DFT results

Formula  Space group  Case  measured  Method  Remark  Result
SnGeSi2O8  P1  +0.5% biaxial strain in the (001) plane  -  rigid-ion Morse (force field)  -  atomic volume 17 Å3/atom
cubic CoCaO3  -  at 12 GPa  CoCaO3 (cubic perovskite, Pm-3m) at ambient pressure: a = 3.734 Å  DFT (PBEsol)  -  unit-cell parameter a 3.633 Å; crystal density 5.091 g/cm3; mean distance to the closest neighbouring atom 1.967 Å; min. Ca–1NN distance 2.569 Å; longest Ca bond length in the first coordination shell 2.569 Å; change in cell volume -5.632 %
GaAlS3  R32  -  -  MACE-MPA-0+D3(BJ) (machine-learned potential)  -  ΔEf -0.9 eV/atom
GeSi2N4  Pm  -2% uniaxial strain along [010]  -  HSE06+D3(BJ)  -  calculated min. direct gap 5.516 eV
Sn2CuAg5  Pm  -2% uniaxial strain along [010]  -  DFT (r2SCAN)  -  unit-cell parameter a 7.951 Å; lattice parameter b 4.589 Å; c 7.969 Å; crystal density 9.674 g/cm3; mean distance to the closest neighbouring atom 2.853 Å; min. Cu–1NN distance 2.797 Å
SnGe6Si  Cm  +1.5% biaxial strain in the (001) plane  -  DFT (PBEsol)  -  atomic volume 24 Å3/atom
In2SeS  P63mc  -  -  PBEsol+D3  -  hole effective mass mh* harmonically averaged over directions 0.159 m_e; polycrystalline shear modulus in the Voigt-Reuss-Hill approximation 18.06 GPa; VRH-averaged elastic modulus E 46.60 GPa; elastic stiffness coefficient c11 71.72 GPa; elastic stiffness coefficient c12 26.78 GPa
CuAgLi4P2  R3m  -  -  PET-MAD-S 1.6 (machine-learned potential)  -  elastic stiffness coefficient c44 26.14 GPa
Fe2CaBaO6  P4/mmm  -  -  LAK  -  DOS within ~0.2 eV of EF 0.109 states/eV per atom; spin polarisation near the Fermi level 87.62 %; largest local spin magnetic moment μ_spin 3.551 μ_B
Bi2RuAlO6  P4/mmm  -  -  DFT (r2SCAN)  -  unit-cell parameter a 5.511 Å; c 3.780 Å; crystal density 9.286 g/cm3; mean distance to the closest neighbouring atom 2.051 Å
rutile CrO2  -  started as rutile  saturation moment per atom = 0.677 μB (extrapolated to 0 K)  HSEsol  -  net magnetization 0.7 μB per atom
ZrO2  P42/nmc  +2% uniaxial strain along [110]  -  GLLB-SC  -  effective mass of electrons 0.99 m_e
ScGa2AlN4  P-42m  -  -  PET-OMat-S (machine-learned potential)  -  polycrystalline shear modulus in the Voigt-Reuss-Hill approximation 75.98 GPa; VRH-averaged elastic modulus E 196.8 GPa; elastic stiffness coefficient c11 228.0 GPa; elastic stiffness coefficient c12 128.7 GPa; elastic stiffness coefficient c13 125.1 GPa; elastic stiffness coefficient c33 224.1 GPa
rhombohedral Bi  R-3m  -  shear modulus = 12.2 GPa (polycrystal, cast block, average over directions, torsion), Young's modulus = 31.7 GPa (298 K), C11 = 63.7 GPa (single crystal, 295 K), C12 = 24.7 GPa (single crystal, 300 K), C13 = 24.5 GPa (single crystal, 300 K), C33 = 38.2 GPa (single crystal, 298 K, adiabatic)  MACE-MPA-0 (machine-learned potential)  -  polycrystalline shear modulus in the Voigt-Reuss-Hill approximation 6.93 GPa; VRH-averaged elastic modulus E 19.35 GPa; elastic stiffness coefficient c11 50.31 GPa; elastic stiffness coefficient c12 23.70 GPa; elastic stiffness coefficient c13 27.39 GPa; elastic stiffness coefficient c33 31.27 GPa
ScTeCl  -  two-dimensional crystal  -  HSEsol  doubtful  E_vac − E_VBM 4.9 eV
ZnMn2Se4  Fd-3m  +0.5% uniaxial strain along [001]  -  DFT (PBEsol)  -  DOS within ~0.4 eV of EF 0.522 states/eV per atom; spin polarisation near the Fermi level 26.88 %; largest local spin magnetic moment μ_spin 3.528 μ_B; energy relative to the unstrained structure 0.024 meV atom⁻¹; uniaxial stress σ (positive in tension) 0.199 GPa